Computed values

We ran DFT-PBE on wurtzite CdS (-1.6% biaxial strain parallel to (0001)) and found that its volume is 26 Å³ per atom. In experiments on unstrained CdS (P63mc), the volume is 25.12 Å³/atom (diffraction).
We ran DFT-r2SCAN on BaSrMn2O6 (P-6m2) (uniaxial strain ε = -1.2% along [1-100]) (remark: not the ground state) and found that its net magnetization is 0.6 μB per atom.
We ran PET-OMAD-S (machine-learned potential) on Mg2Cd2P2BrCl (C2) (remark: without LO-TO splitting) and found that its ω_max(Γ) is 377 cm-1.
When a two-dimensional crystal of FeSe is calculated with WC (remark: doubtful), the N(E) within ~0.2 eV of E_F is 0.697 states/eV per atom.
We ran WC on Li4Ti2SiGeO10 (P-4m2) and found that its m_e* is 2.15 m_0.
When Ba4Y2ScAlSe10 (Cm) is calculated with DFT-r2SCAN, the hole effective mass m_h* harmonically averaged over directions is 0.514 m_0.
When Cr4AlSnC2 (P-6m2) is calculated with PBE+D2, the net magnetization is 0.1 μB per atom.
We ran DFT-PBEsol on NaLaTi2O6 (P4/mmm) (remark: doubtful) and found that its hole effective mass m_h* harmonically averaged over directions is 1.223 m_0.
We ran DFT-PBE on AuPb4 (Ccce) (+3.6% shear strain between [100] and [001]) and found that its N(E) within ~0.2 eV of E_F is 0.469 states/eV per atom.
We ran DFT-r2SCAN on Ta2NbCo9 (P-3m1) (P = 7.5 GPa) and found that its a-axis lattice constant is 5.048 Å, its cell parameter along the c axis is 6.184 Å, its ρ is 11.99 g/cm³, its mean nearest-neighbour (NN) spacing is 2.523 Å, its shortest Nb–X distance (X in the first shell) is 2.522 Å and its largest Nb–ligand distance in the first coordination shell is 2.524 Å.
When HfZrBr3Cl3 (P31m) is calculated with DFT (LDA), the volume is 26 Å³ per atom.
We ran RPBE on Mn4HgO8 (C2/m) and found that its calculated direct gap E_g,dir is 0.412 eV.
When FeCoNi2 (Pmma) is calculated with DFT-PBEsol, the volume is 11 Å³ per atom.
We ran DFT-PBEsol on MnFePtCo5 (Pmmm) (uniaxial strain ε = -2.4% along [001]) and found that its largest Co–ligand distance in the first coordination shell is 2.633 Å and its mean lateral strain ε_lat is 0.491 %.
When a two-dimensional crystal of WMoS4 is calculated with HSE06@PBE, the calculated direct gap E_g,dir is 2.263 eV.
We ran r²SCAN+D4 on Zn5S4Se (R3m) and found that its hole effective mass m_h* harmonically averaged over directions is 0.430 m_0.
When RbYOS (Pmm2) is calculated with HSE06@PBE, the calculated VBM–CBM gap is 2.4 eV.
We ran DFT-r2SCAN on AlGaMgO4 (R3m) (P = 9 GPa) and found that its volume is 10 Å³ per atom.
We ran DFT-PBEsol on LaInGa (P-6m2) (using the LaHgGa cell parameters) and found that its N(E) within ~0.2 eV of E_F is 0.553 states/eV per atom and its Fermi-surface average of v_F is 5.026 10⁵ m/s.
When Cu2SSe (P3m1) (-2.25% biaxial strain in the (0001) plane) is calculated with BLYP, the volume is 19 Å³ per atom.
When KSr2AsBr2 (P-6m2) (using the KSr2AsI2 cell parameters) is calculated with DFT-PBEsol, the calculated direct gap E_g,dir is 0.441 eV.
We ran r²SCAN+D3(BJ) on a sheet of BaSn3O4 (on the lattice of PbSn3O4) (remark: doubtful) and found that its electron affinity is 3.7 eV.
When In2GaAl2Sb5 (Cm) (-4.5% biaxial strain parallel to (001)) is calculated with DFT-PBEsol, the volume is 29 Å³ per atom.
When a two-dimensional crystal of SrSn3O4 is calculated with DFT-HSE06, the calculated VBM–CBM gap is 2.3 eV.
When YInN2 (P21/m) (biaxially strained by +3% in the (010) plane, cell otherwise fixed) is calculated with DFT-PBEsol, the strain energy per atom is 26.86 meV atom⁻¹ and the ⟨σ_∥⟩ (tension positive) is 9.920 GPa.
When theta-Al2O3 (+2% biaxial strain parallel to (001)) is calculated with rigid-ion Morse (force field) (remark: without LO-TO splitting), the ω_max(Γ) is 914 cm-1. In experiments on unstrained Al2O3 (corundum, R-3c), the highest zone-centre phonon is 751 cm⁻¹ (ceramic, Raman backscattering).
When 4H-Ge (P63/mmc) is calculated with GFN1-xTB (tight binding), the bulk modulus B is 70 GPa. When Ge (Fd-3m) is measured, the bulk modulus is 77.2 GPa.
When B2NP (P-6m2) is calculated with DFT (LDA), the bulk modulus B is 96 GPa.
When HfSnS4 (I41/a) is calculated with DFT-r2SCAN (remark: doubtful: it includes the strain energy of another functional's geometry), the ΔE_f is -1.0 eV atom⁻¹.
We ran DFT-PBEsol on Nb4AlC3 (P63/mmc) and found that its N(E) within ~0.4 eV of E_F is 0.288 states/eV per atom.
When SnSi3Ge4 (P-43m) is calculated with r²SCAN+rVV10, the calculated direct gap E_g,dir is 0.479 eV.
When TiO2-II (Pbcn) (+2% biaxial strain in the (100) plane) is calculated with PET-MAD-S 1.6 (machine-learned potential), the strain energy per atom is 6.956 meV atom⁻¹ and the ⟨σ_∥⟩ (tension positive) is 5.547 GPa.